Calculated properties

Task: estimate the DFT-LDA result for BaCu3O4 (Cmmm) (sheared by +1.2% between the [100] and [001] axes).
Answer: average nearest-neighbour interatomic distance 2.003 Å, smallest first-neighbour distance of copper 1.887 Å and longest Cu–X distance (X = first-shell neighbor) 1.926 Å

Q: What does PET-OMat-S (machine-learned potential) give for Ba2SnTiO6 (P4/mmm) (+0.5% uniaxial strain along [100])?
A: The energy relative to the unstrained structure is 0.226 meV atom⁻¹ and the uniaxial stress σ (positive in tension) is 1.033 GPa.

Q: What does rVV10 give for TlGaSSe (P-6m2) (+1% uniaxial deformation along [11-20])?
A: The energy relative to the unstrained structure is 0.474 meV atom⁻¹ and the uniaxial stress σ (positive in tension) is 0.496 GPa.

Q: What does SevenNet-l3i5 (machine-learned potential) give for TiCu (R-3m) (remark: without LO-TO splitting)?
A: The maximum zone-center phonon frequency (no LO-TO splitting) is 172 cm-1.

Measurements on unstrained SiO2 (P42/mnm) find an optical gap of 8.75 eV (single crystal, 290 K, optical absorption threshold).
Task: estimate the DFT-LDA result for stishovite (silicon(IV) oxide) (P42/mnm) (-1.2% uniaxial deformation along [110]).
Answer: computed bandgap 6.08 eV

Q: What does SevenNet-0 (machine-learned potential) give for Li4NiF7 (F-43m)?
A: The softest optical mode frequency at q = 0 (negative if unstable) is 69.94 cm-1.

Task: estimate the PET-OMat-S+D3(BJ) (machine-learned potential) result for Hf2ZrSSe5 (P3m1).
Answer: single-crystal elastic constant C44 16.90 GPa

Q: What does DFT-LDA give for Ti3P2S3 (P-62m) (remark: doubtful)?
A: The density of electronic states g(E) within roughly 0.2 eV on either side of the Fermi level is 0.328 states/eV per atom.

Q: What does DFT (PBEsol) give for ZrSiC2 (R3m) ((0001) biaxial strain, ε = +3.6%)?
A: The energy relative to the unstrained structure is 30.84 meV atom⁻¹ and the mean in-plane stress (negative in compression) is 9.968 GPa.

Q: What does DFT-LDA give for Ag6InSn (P4/mmm) (remark: without LO-TO splitting)?
A: The maximum zone-center phonon frequency (no LO-TO splitting) is 162 cm-1.

Task: estimate the DFT (PBE) result for MgZnO2 (P3m1) (ordered, space group P3m1, 33% unlike pairs).
Answer: cell volume per atom 12.3 A^3/atom

Q: What does PET-OMAD-S (machine-learned potential) give for niobium monoarsenide (I41md)?
A: The softest optical mode frequency at q = 0 (negative if unstable) is 139.1 cm-1.

Q: What does DFT (PBEsol) give for Cs2TeI6 (Fm-3m)?
A: The cell volume per atom is 43.5 A^3/atom.

Q: What does DFT (PBE) give for NbAsO5 (P4/nmm) (+1% uniaxial strain along [110])?
A: The energy relative to the unstrained structure is 0.533 meV atom⁻¹ and the uniaxial stress σ (positive in tension) is 1.327 GPa.

Task: estimate the PET-OMat-S+D3(BJ) (machine-learned potential) result for Sc4InN5 (I4/m) (-0.8% biaxial strain in the (100) plane).
Answer: energy relative to the unstrained structure 2.009 meV atom⁻¹ and mean in-plane stress (negative in compression) -3.537 GPa

Task: estimate the DFT (PBEsol) result for ScYAl2N4 (P2/m) (-3% biaxial strain in the (010) plane).
Answer: energy relative to the unstrained structure 29.57 meV atom⁻¹ and mean in-plane stress (negative in compression) -15.40 GPa

Task: estimate the HSE06 hybrid DFT result for HfSnS4 (P2/m) ((100) biaxial strain, ε_∥ = +3%, ε_⊥ = 0).
Answer: computed bandgap 0.34 eV

Q: What does rev-vdW-DF2 give for Al3B5N8 (Imm2)?
A: The cell volume per atom is 10.2 A^3/atom.

Task: estimate the mBJ result for SnCdO2 (P4mm) (at the lattice parameters of SnGeO2).
Answer: m_e* 0.35 mₑ

Q: What does r2SCAN meta-GGA give for PbFe2SnO6 (P4/mmm) (remark: doubtful)?
A: The density of electronic states g(E) within roughly 0.2 eV on either side of the Fermi level is 0.324 states/eV per atom.

When IrSi (Pnma) is measured, the volume is 13.99 Å³/atom (diffraction).
Q: What does WC give for iridium monosilicide (P213)?
A: The cell volume per atom is 13.3 A^3/atom.

Task: estimate the r2SCAN meta-GGA result for Sn2Si (Imma) (-0.5% uniaxial strain along [010]).
Answer: density of electronic states g(E) within roughly 0.2 eV on either side of the Fermi level 0.060 states/eV per atom, energy relative to the unstrained structure 0.213 meV atom⁻¹ and uniaxial stress σ (positive in tension) -0.435 GPa

Task: estimate the r2SCAN meta-GGA result for cadmium dichloride (P-4m2) (remark: doubtful: it includes the strain energy of another functional's geometry).
Answer: relative energy vs. the R-3m polymorph 93.01 meV atom⁻¹

Q: What does revPBE give for TiNbRu2 (P4/mmm)?
A: The ΔE_f is -0.49 eV per atom.